First-principles data

DFT (LDA) run on FeC6Si2N6 in P-3m1 finished: calculated lowest direct band-gap energy E_dir = 3.031 eV
WC run on Tl2SnBr6 in Fm-3m (remark: doubtful: it includes the strain energy of another functional's geometry) finished: formation enthalpy = -0.85 eV/atom
rVV10 run on C6H8Ga2O4 in P-1 finished: volume per atom = 10.0 Å³ per atom
DFT (r2SCAN) run on Si2GeC3 in Cm, Cm site ordering, fraction of unlike pairs = 36% finished: energy difference ΔE with respect to the Cm arrangement having 50% dissimilar-atom pairs = 5.126 meV per atom
DFT (r2SCAN) run on Mn2N in Pnnm, +2% biaxial strain in the (001) plane finished: largest N–ligand distance in the first coordination shell = 2.022 Å, (001) out-of-plane strain = -0.817 %
DFT (r2SCAN) run on CsKPdSi2 in P3m1, lattice fixed to that of CsRbPdSi2 finished: average electron effective mass = 0.34 m₀
MACE-MPA-0 (machine-learned potential) run on Ti3V3MoMn in R-3 finished: elastic stiffness constant C44 = 32.47 GPa, νH = 0.376
SCAN run on M-type lutetium tantalate in C2/c, (001) plane strained biaxially by +1% finished: calculated bandgap energy = 4.58 eV
HSE12s run on InAsSSe2 in P3m1 finished: calculated bandgap energy = 0.93 eV
DFT-PBEsol run on RbSc2TlSe4 in P-6m2, lattice fixed to that of RbY2TlSe4 finished: average electron effective mass = 0.96 m₀
r²SCAN+SOC run on Au6In2Sn in C2/m finished: volume per atom = 20.0 Å³ per atom
r²SCAN+D4 run on C18H4Cl4As4S4 in P-1, -3% uniaxial strain along [001] finished: average electron effective mass = 2.12 m₀
DFT (r2SCAN) run on C20H8Br2Mn2O8S2 in P-1 (remark: doubtful: it includes the strain energy of another functional's geometry) finished: formation enthalpy = -0.37 eV/atom
PBEsol+D3(BJ) run on Ga4Al2P3As3 in Pm, +3.6% [100] uniaxial strain finished: average electron effective mass = 0.20 m₀
hybrid DFT (HSE06) run on PbSbSe2I in C2/m finished: calculated lowest direct band-gap energy E_dir = 1.552 eV
DFT (r2SCAN) run on Mn3FeB3C in Pm, (001) biaxial strain, ε∥ = +2.4%, ε⊥ = 0 finished: DOS near EF (about ±0.2 eV) = 0.406 states/eV per atom, spin polarisation in the vicinity of the Fermi level = 4.75 %, maximum atom-resolved spin moment = 2.635 μ_B
DFT (r2SCAN) run on Zn2TeSO8 in P-4m2 finished: volume per atom = 22.6 Å³ per atom
DFT (r2SCAN) run on Ba2CoAuN in P4/mmm finished: volume per atom = 23.4 Å³ per atom
MACE-MPA-0 (machine-learned potential) run on CsGeO6Br in P312 finished: elastic stiffness constant C44 = 4.85 GPa, νH = 0.345, longitudinal sound velocity vl (polycrystalline) = 3.964 km s⁻¹, transverse acoustic velocity vT in polycrystalline form = 1.928 km s⁻¹, elastic-constant Debye temperature TD = 251.7 K
vdW-DF-cx run on tantalum digermanide (TaGe2) in Fddd finished: calculated bandgap energy = 0.00 eV; vs expt.: TaGe2 (C40, P6222): band gap 0 eV (a metal, no gap)
DFT-PBEsol run on RuMo2Si2 in C2/m finished: volume per atom = 14.0 Å³ per atom
MS2 run on Sr2Au6In in Fm-3m finished: calculated bandgap energy = 0.00 eV
EAM (force field) run on WCo3Al2 in P4/mmm (remark: doubtful: it relaxed to a cell whose proportions differ from the given one's by over 8%) finished: G_VRH = 39.34 GPa, VRH-averaged elastic modulus E = 106.5 GPa, elastic stiffness constant C11 = 198.8 GPa, elastic stiffness constant C12 = 80.27 GPa, elastic stiffness constant C13 = 116.2 GPa, elastic stiffness constant C33 = 116.5 GPa
PBEsol+DMFT run on SnZrTiSe6 in Cm finished: largest screened d-shell local moment in the paramagnetic phase = 0.000 μ_B, largest instantaneous d-shell magnetic moment = 1.447 μ_B
DFT-PBEsol run on Al2NiAg3 in C2/m finished: DOS near EF (about ±0.2 eV) = 0.331 states/eV per atom
DFT-PBEsol run on Sb2AsTe in C2/m, +3% shear strain between [010] and [100] finished: DOS near EF (about ±0.4 eV) = 0.551 states/eV per atom, total energy per atom referenced to zero strain = 1.884 meV per atom, shear stress component = 0.663 GPa
DFT (r2SCAN) run on Fe4Pt6CoNi in P4/mmm, at a pressure of 8 GPa finished: volume per atom = 13.2 Å³ per atom
DFT (r2SCAN) run on H8Mn3P2O12 in P2_1/c (remark: not the ground state; without LO-TO splitting) finished: highest Γ-point phonon frequency = 3367 1/cm
Stillinger-Weber (force field) run on 4H-zinc sulphide finished: volume per atom = 19.7 Å³ per atom; vs expt.: volume 19.81 Å³/atom (4-layer polytype, diffraction)
r²SCAN+rVV10 run on 3R-MoS2 in R3m finished: average electron effective mass = 0.62 m₀; vs expt.: MoS2 (P63/mmc): electron mass 0.85 m_e (approximate, electron-doped surface layer, density of order 1e13 cm-2, ARPES)
DFT (LDA) run on Cr6InSi in Pm-3 (remark: doubtful: it includes the strain energy of another functional's geometry) finished: formation enthalpy = 0.01 eV/atom
PET-MAD-S 1.6 (machine-learned potential) run on Y2AuCu in Pmc21 finished: formation enthalpy = -0.61 eV/atom